First-principles data

LiNiPO4 in Pnma, no. 62 / DFT-PBEsol (remark: not the ground state) / density: 3.946 g/cm³ / average nearest-neighbour interatomic distance: 1.694 Å / lattice parameter along the a axis: 9.972 Å / b: 5.816 Å / lattice constant c: 4.662 Å / avg. NN distance at the Ni site (6 neighbors): 2.064 Å; vs experiment: a = 10.032, b = 5.854, c = 4.677 Å (diffraction, on the paper's own axes)
SrBaH4 in P4/mmm, no. 123 / MACE-MPA-0 (machine-learned potential) / elastic tensor component C44: 24.00 GPa
ScN in P6_3/mmc, no. 194 / DFT-PBEsol / energy relative to the rock-salt phase: 350.4 meV/atom
rock-salt VN in Fm-3m / AM05 / volume per atom: 8.5 Å³ per atom; vs experiment: volume 8.82 Å³/atom (293 K, diffraction)
InGaAlN3 in P3m1 / PET-OMat-S (machine-learned potential) / lowest optical phonon frequency at Γ (imaginary shown as negative): 96.26 cm^-1
MnCoSn in P6_3/mmc, no. 194 / DFT (LDA) / density of electronic states g(E) within roughly 0.2 eV on either side of the Fermi level: 0.804 states/eV per atom / spin polarisation of the electronic states near the Fermi level: -14.70 % / maximum atom-resolved spin moment: 2.666 μB
HfZrNbN3 in Imm2, no. 44, +2% uniaxial strain along [100], other dimensions held / DFT-PBE / density of electronic states g(E) within roughly 0.2 eV on either side of the Fermi level: 0.313 states/eV per atom / elastic strain energy: 6.600 meV/atom / longitudinal stress in uniaxial tension (+) or compression (−): 8.932 GPa
As, 2D sheet, -2% biaxial strain in its plane / DFT (LDA) / average in-plane stress (tensile positive): -1.673 N/m
Pt6InBi in P4/mmm, no. 123, +1.5% uniaxial strain along [001] / DFT-PBE / volume per atom: 17.4 Å³ per atom
ScInN2 in P4/mmm, no. 123 / GW (G0W0@PBE) / theoretical bandgap energy: 0.83 eV
PbSiP2 in R3m / PET-OMAD-S (machine-learned potential) (remark: doubtful: it includes the strain energy of another functional's geometry) / E_form: 0.05 eV atom⁻¹
LaCo2B2 in I4/mmm, no. 139 / DFT-PBEsol / density: 7.183 g/cm³ / average nearest-neighbour interatomic distance: 2.187 Å / lattice parameter along the a axis: 3.565 Å / lattice constant c: 10.13 Å / avg. NN distance at the B site (4 neighbors): 1.977 Å; vs experiment: a = 3.619 Å (298 K)